- (100)-oriented Ba2SrIn surface [I-4], d_slab = 14.1 Å: rev-vdW-DF2 work function φ 2.41 eV
- Y6GaSn2 [P-62m]: GGA-PBEsol elastic stiffness coefficient c33 77.56 GPa, elastic stiffness coefficient c44 36.29 GPa, Voigt-Reuss-Hill Poisson ratio ν_VRH 0.286, longitudinal sound velocity v_l (polycrystalline) 4.223 km s⁻¹, transverse sound velocity v_t of the polycrystalline aggregate 2.312 km s⁻¹, Debye temperature from elastic wave velocities 255.3 K
- BaCdOPo [P63mc], neutral Ba interstitial, 32-atom cell: HSE calculated maximum bandgap in the neighbourhood of the Fermi energy 1.200 eV, calculated E_gap (HOMO-LUMO) 0.000 eV
- (100)-oriented ordered SnSi1.5Ge1.5C surface [I-4m2], d_slab = 3.7 Å: HSE (remark: doubtful: it includes the strain energy of another functional's geometry) surface energy 0.84 J m-2
- (010)-oriented SrFeO2Cl surface [C2/m], d_slab = 7.8 Å: HSE (remark: not the ground state) largest atomic spin magnetic moment 4.032 μ_B
- MgCdZn3Te5, (010) film, about 9 Å thick (on the ordered crystal's own axes): GGA-PBEsol ionization potential 5.34 eV
- InGaSe3 [C2/m], sheet, 1 layer: PET-OMat-S+D3(BJ) (machine-learned potential) formation energy per atom -0.41 eV/atom
- In4P3Sb [Pmm2], neutral Sb vacancy, 32-atom cell, from the pure elements: r²SCAN formation energy E_f 2.04 eV
- TiZnIn2 [P4/mmm], point defect Li_Zn, substituted fraction x = 1/8: r2SCAN+SOC (remark: doubtful: it includes the strain energy of another functional's geometry) substitutional energy -0.60 eV
- Sr2CoTaO6 [Fm-3m], point defect Ir_Co, substituted fraction x = 1/4: PBEsol+DMFT maximum long-time d-shell magnetic moment in the paramagnetic phase 2.728 μ_B, largest instantaneous d-shell magnetic moment 2.776 μ_B
- ordered HfSe1.75Te0.25 [P3m1], point defect As_Se (site 6 of 7), substituted fraction x = 1/21: r2SCAN+D3(BJ) substitutional energy 2.29 eV
- Pt3ZnPbSb [Amm2]: r²SCAN bulk modulus B_0 123 GPa
- ZrS2 [R-3m], two-dimensional crystal, 3L: vdW-DF3-opt1 ionization potential 6.49 eV [measured: ZrS2 (P-3m1): ionisation energy 6.9 eV (single crystal, (001) face, photoemission threshold)]
- TaRu3Al2 [P4/mmm], Zr substituting for Ta, 1 in 4: DFT-LDA (remark: doubtful: it includes the strain energy of another functional's geometry) substitutional energy 0.12 eV
- ordered In0.6Al0.1Ga0.3P [Pm]: GGA-PBEsol formation energy per atom -0.26 eV/atom
- IrCuAl2 [Fm-3m], point defect Ir_Cu^×, pure-element reservoirs, 32-atom supercell: r2SCAN+rVV10+SOC formation energy E_f -1.59 eV